scheelite-type KTcO4 (I41/a), -0.8% biaxial strain in the (001) plane; rSCAN (remark: doubtful); hole eff. mass (directional harmonic avg.) 4.635 m₀
Sc5PtAg4 (P4/mmm); PBEsol; lowest ω_opt(Γ) (< 0 if imaginary) 47.48 cm⁻¹
TiMnAgS₄ (#74); r2SCAN; E_f -1.02 eV atom⁻¹
MnAuCsTe₂ (#67), ferromagnetic alignment; PBEsol; a-axis lattice constant 6.570 angstrom; unit-cell parameter b 14.89 angstrom; unit-cell parameter c 6.766 angstrom; mass density 6.424 g cm⁻³; ⟨dNN⟩ 2.874 angstrom
CaBr₂ (calcium bromide) (#62); CHGNet 0.3.0+D3(BJ) (machine-learned potential) (remark: doubtful: it relaxed to a cell whose proportions differ from the given one's by over 8%); K0 16 GPa
Ag₃P₁₁ (#8), biaxially strained by +2% in the (100) plane, cell otherwise fixed; r2SCAN; ⟨dNN⟩ 2.271 angstrom; shortest P nearest-neighbour distance 2.189 angstrom
CoLa2MnO6 (R-3); r2SCAN (remark: without LO-TO splitting); highest-frequency Γ mode without LO–TO splitting 636 cm⁻¹; vs experiment: CoLa2MnO6 (P21/c): highest zone-centre phonon = 642 cm⁻¹ (polycrystal, 295 K, Raman)
In₂Pt₅Sc (#139); TM (remark: doubtful: it includes the strain energy of another functional's geometry); E_f -0.71 eV atom⁻¹
AlNiPdHf (#186); SevenNet-0 (machine-learned potential) (remark: without LO-TO splitting); highest-frequency Γ mode without LO–TO splitting 299 cm⁻¹
Bi3SbSeTe5 (R3m); r2SCAN+D3(BJ); theoretical Eg^dir 0.592 eV
ZrMo₂O₈ (zirconium molybdate) (#12), uniaxially strained by +1.6% along [001], zero transverse strain; TASK; effective mass of electrons 1.05 m₀
SrLaAlO4 (I4mm); PBEsol; E_f -3.25 eV atom⁻¹